First-principles data

AgZn2GaO4 (space group P2/m), at 4 GPa | PBE+D3 | directionally averaged hole effective mass (harmonic mean): 0.668 m₀
AlVO4 (space group I41/a, no. 88) | r²SCAN | directionally averaged hole effective mass (harmonic mean): 1.491 m₀
Y2CdS4 (space group I-42d, no. 122) | GGA-PBE | directionally averaged hole effective mass (harmonic mean): 0.904 m₀
WN2 (space group Fd-3m, no. 227), +1.5% uniaxial strain along [001] | GGA-PBEsol (remark: doubtful) | directionally averaged hole effective mass (harmonic mean): 0.207 m₀
Y2ScInN4 (space group P2/m, no. 10) | GGA-PBE | directionally averaged hole effective mass (harmonic mean): 0.412 m₀
TiSiO4 (space group Cmmm, no. 65) | r²SCAN | directionally averaged hole effective mass (harmonic mean): 1.756 m₀
MgCdZrGeO6 (space group R3) | GGA-PBE | directionally averaged hole effective mass (harmonic mean): 2.027 m₀
Si2GeN4 (space group P21/m, no. 11), -1% uniaxial strain along [010] | GGA-PBEsol | directionally averaged hole effective mass (harmonic mean): 1.174 m₀ | strain energy: 1.579 meV/atom | uniaxial stress σ (positive in tension): -4.570 GPa
fergusonite YNbO4 (space group C2/c, no. 15), +0.75% uniaxial strain along [001] | vdW-DF (remark: doubtful: this method may have relaxed the cell to another structure than the given one) | directionally averaged hole effective mass (harmonic mean): 2.140 m₀ | strain energy: -0.002 meV/atom | uniaxial stress σ (positive in tension): 0.196 GPa
Cd4S3Se (space group P-43m, no. 215), -1% uniaxial strain along [110] | GLLB-SC | directionally averaged hole effective mass (harmonic mean): 0.341 m₀
cubic HfO2 (space group Fm-3m, no. 225) | r²SCAN | directionally averaged hole effective mass (harmonic mean): 0.713 m₀
BiNbO4 (space group Cmmm) | mBJ | directionally averaged hole effective mass (harmonic mean): 0.411 m₀
Sn3SiO8 (space group Cmmm, no. 65), at 20 GPa | AM05 | directionally averaged hole effective mass (harmonic mean): 1.415 m₀
WO3 (space group Pm-3m, no. 221), +0.75% biaxial strain in the (110) plane | rVV10 (remark: doubtful) | directionally averaged hole effective mass (harmonic mean): 1.765 m₀
Ag3AsO3 (space group R3c, no. 161), +1% biaxial strain in the (0001) plane | GGA-PBEsol | directionally averaged hole effective mass (harmonic mean): 1.140 m₀ | strain energy: 0.682 meV/atom | mean in-plane stress σ_∥ (positive = tensile): 0.955 GPa
In4AlP4As (space group Imm2) | PBE+D3(BJ) | directionally averaged hole effective mass (harmonic mean): 0.150 m₀
Pb2TiSnO6 (space group I4/m), +1% biaxial strain in the (110) plane | DFT-LDA | directionally averaged hole effective mass (harmonic mean): 0.560 m₀ | strain energy: 2.372 meV/atom | mean in-plane stress σ_∥ (positive = tensile): 3.335 GPa
perovskite TlMnF3, +1.5% uniaxial strain along [001] | DFT-LDA | directionally averaged hole effective mass (harmonic mean): 3.087 m₀ | largest atomic spin magnetic moment: 4.767 Bohr magnetons [experimental value: unstrained TlMnF3 (Pm-3m): ordered moment 4.9 μB (for Mn, neutron powder diffraction)]
Ga2In3AlN6 (space group Amm2, no. 38), on the lattice of Sc2In3AlN6 | r²SCAN | directionally averaged hole effective mass (harmonic mean): 0.574 m₀
Ca2ZrTiO6 (space group I4/m) | WC (remark: doubtful) | directionally averaged hole effective mass (harmonic mean): 0.740 m₀
HfTiO4 (space group P21, no. 4), +1% uniaxial strain along [100], other dimensions held | GGA-PBEsol (remark: doubtful) | directionally averaged hole effective mass (harmonic mean): 2.623 m₀
In4SeS3 (space group Pm, no. 6) | GGA-PBE | directionally averaged hole effective mass (harmonic mean): 0.330 m₀
KLaSn2O6 (space group P4/mmm, no. 123) | SCAN (remark: doubtful) | directionally averaged hole effective mass (harmonic mean): 1.841 m₀
CdZn3Te4 (space group Cm, no. 8), -1.5% biaxial strain in the (001) plane | GGA-PBEsol | directionally averaged hole effective mass (harmonic mean): 0.182 m₀ | strain energy: 3.239 meV/atom | mean in-plane stress σ_∥ (positive = tensile): -1.111 GPa
SnHfSi2O8 (space group Pmmm, no. 47) | RPBE | directionally averaged hole effective mass (harmonic mean): 2.167 m₀
Al2SeS (space group R3m, no. 160), -1.2% biaxial strain in the (0001) plane | PBE+D3(BJ) | directionally averaged hole effective mass (harmonic mean): 0.521 m₀ | strain energy: 2.756 meV/atom | mean in-plane stress σ_∥ (positive = tensile): -1.579 GPa
ZnN4H8Br2 (space group C2/m, no. 12), +1% biaxial strain in the (001) plane | GGA-PBEsol | directionally averaged hole effective mass (harmonic mean): 1.664 m₀ | strain energy: 0.153 meV/atom | mean in-plane stress σ_∥ (positive = tensile): 0.493 GPa
Ca3SiSe (space group Imma, no. 74), -3% biaxial strain in the (001) plane, other dimensions held | r²SCAN | directionally averaged hole effective mass (harmonic mean): 0.655 m₀ | strain energy: 13.28 meV/atom | mean in-plane stress σ_∥ (positive = tensile): -2.446 GPa
Ta3SbO10 (space group Pmm2, no. 25), -1.2% uniaxial strain along [001] | optB88-vdW | directionally averaged hole effective mass (harmonic mean): 1.905 m₀
Cd3SiGe2N6 (space group C2/m, no. 12) | r²SCAN (remark: doubtful) | directionally averaged hole effective mass (harmonic mean): 0.639 m₀
Ta2Mo2O11 (space group R-3m), +1.5% uniaxial strain along [11-20] | PBE+D3(BJ) (remark: doubtful) | directionally averaged hole effective mass (harmonic mean): 2.303 m₀
CaSrTi2O6 (space group Pmm2, no. 25), -0.5% biaxial strain in the (001) plane | r²SCAN (remark: doubtful) | directionally averaged hole effective mass (harmonic mean): 1.271 m₀